Formula; Space group; System; Functional; Remark; Result; expt.
Ag2ZnSiO4; I-4; -; r2SCAN; -; "a 4.999 Å; length of lattice vector c 8.286 Å; mass per unit volume 5.985 g/cm3; mean nearest-neighbour distance 1.864 Å; min. internuclear distance 1.638 Å"; -
monoclinic Ga₇P₄Sb₃; Cm; Si_Sb center (site 1 of 3), substitution level 1/9; r2SCAN; -; "a 6.974 Å; b-axis lattice constant 4.028 Å; length of lattice vector c 23.40 Å; avg. dopant–NN distance (4 neighbors) 2.364 Å; ΔV/V (per-atom volumes) -1.809 %"; -
orthorhombic Sn₂CaO₄; Imma; -; HSE06; -; "a 6.234 Å; b-axis lattice constant 7.573 Å; length of lattice vector c 9.153 Å"; -
triclinic Au₃Ba₄; P1̄; -; r2SCAN; -; "a 4.774 Å; b-axis lattice constant 8.178 Å; length of lattice vector c 8.944 Å; mass per unit volume 6.383 g/cm3; mean nearest-neighbour distance 3.293 Å; min. internuclear distance 3.274 Å"; -
tetragonal AgV₄S₈; I4̄m2; -; r2SCAN; -; "a 6.880 Å; length of lattice vector c 9.720 Å; mass per unit volume 4.101 g/cm3; mean nearest-neighbour distance 2.328 Å; min. internuclear distance 2.297 Å"; -
tetragonal Zn₂Ni₃Mn; P4/mmm; In_Zn center, substitution level 1/8; r2SCAN; -; "a 2.913 Å; length of lattice vector c 8.627 Å; avg. dopant–NN distance (14 neighbors) 2.726 Å; ΔV/V (per-atom volumes) 2.668 %"; -
tetragonal SnZnTi₂; I4/mmm; -; r2SCAN; -; "a 4.055 Å; length of lattice vector c 8.281 Å; mass per unit volume 6.826 g/cm3; mean nearest-neighbour distance 2.867 Å; min. internuclear distance 2.867 Å"; -
tetragonal Pd₄Zr₃Sb₄; I4̄2m; -; r2SCAN; -; "a 6.346 Å; length of lattice vector c 12.52 Å"; -
rhombohedral barium bismuth oxide; -; -; HSE06; -; "a 6.175 Å; length of lattice vector c 14.93 Å; mass per unit volume 7.969 g/cm3; mean nearest-neighbour distance 2.249 Å; min. internuclear distance 2.108 Å"; "a = 6.179, c = 15.039 Å (diffraction); BaBiO3 (orthorhombic): density 7.88 g/cm³"
Sc2Ir3Rh3B4; P2/m; Fe substituting for Rh (site 1 of 3), 1 in 6; PBEsol; -; "a 5.405 Å; b-axis lattice constant 2.907 Å; length of lattice vector c 9.420 Å; avg. dopant–NN distance (4 neighbors) 2.035 Å; ΔV/V (per-atom volumes) -1.693 %"; -
trigonal Al₃AuLa₃Si₂; P31m; -; r2SCAN; -; "a 7.294 Å; length of lattice vector c 4.440 Å"; -
monoclinic ReBa₂LiN₄; P2₁/m; Tc_Re center, substitution level 1/4; HSE06; -; "a 6.516 Å; b-axis lattice constant 5.974 Å; length of lattice vector c 7.508 Å; avg. dopant–NN distance (4 neighbors) 1.793 Å; ΔV/V (per-atom volumes) -0.304 %"; -
monoclinic Ga₃InAs₃Sb; Pm; -; r2SCAN; -; "a 6.860 Å; b-axis lattice constant 4.158 Å; length of lattice vector c 7.206 Å"; -
CsMgH3; R-3m; Na substituting for Mg (site 1 of 2), 16.7% Na; r2SCAN; -; "a 6.227 Å; length of lattice vector c 22.89 Å; avg. dopant–NN distance (6 neighbors) 2.256 Å; ΔV/V (per-atom volumes) 2.995 %"; -
orthorhombic AlHf₃C; Cmcm; S_C center, substitution level 1/6; r2SCAN; -; "a 3.379 Å; b-axis lattice constant 11.47 Å; length of lattice vector c 9.052 Å; avg. dopant–NN distance (6 neighbors) 2.438 Å; ΔV/V (per-atom volumes) 1.869 %"; -
cubic Mn₂TiGe; Fm3̄m; Mg_Ti center, substitution level 1/8; r2SCAN; doubtful; "a 6.105 Å; avg. dopant–NN distance (8 neighbors) 2.683 Å; ΔV/V (per-atom volumes) 1.716 %"; -
Mg4Co; C2/c; Mn substituting for Co, 1 in 6; PBEsol; -; "a 7.873 Å; b-axis lattice constant 12.69 Å; length of lattice vector c 5.139 Å; avg. dopant–NN distance (10 neighbors) 2.690 Å; ΔV/V (per-atom volumes) 0.863 %"; -
PdBi2MnO6; R3; Cr substituting for Mn, 1 in 4; r2SCAN; "not the ground state; doubtful: the run may have ended in a false, metastable or unconverged electronic or spin state"; "a 5.634 Å; length of lattice vector c 13.76 Å; avg. dopant–NN distance (6 neighbors) 1.962 Å; ΔV/V (per-atom volumes) -0.432 %"; -
MgZr2Pt; -; (110) film, about 12 Å thick; PBEsol; -; "a 4.685 Å; b-axis lattice constant 7.161 Å; mean nearest-neighbour distance 2.807 Å; thickness between the outermost atoms 9.591 Å"; -
YCo2Ge2; I4/mmm; -; r2SCAN; -; "a 3.924 Å; length of lattice vector c 10.08 Å; mass per unit volume 7.533 g/cm3; mean nearest-neighbour distance 2.463 Å; min. internuclear distance 2.313 Å"; a = 3.97, c = 10.06 Å (ThCr2Si2-type tetragonal, 300 K, powder x-ray diffraction)
monoclinic K₄HClBr₂; P2/m; -; HSE06; -; "a 7.816 Å; b-axis lattice constant 4.517 Å; length of lattice vector c 7.848 Å"; -
double perovskite Ba2YSbO6; Fm-3m; Er substituting for Y, 1 in 4; PBEsol; -; "a 8.394 Å; avg. dopant–NN distance (6 neighbors) 2.199 Å; ΔV/V (per-atom volumes) -0.139 %"; -
monoclinic SnPb₃S₄; P2₁/m; -; r2SCAN; -; "a 7.340 Å; b-axis lattice constant 4.196 Å; length of lattice vector c 13.96 Å"; -
LN-type zinc metatitanate; -; Hf_Zn center, substitution level 1/8; r2SCAN; -; "a 5.124 Å; length of lattice vector c 13.79 Å; avg. dopant–NN distance (6 neighbors) 2.082 Å; ΔV/V (per-atom volumes) 1.498 %"; -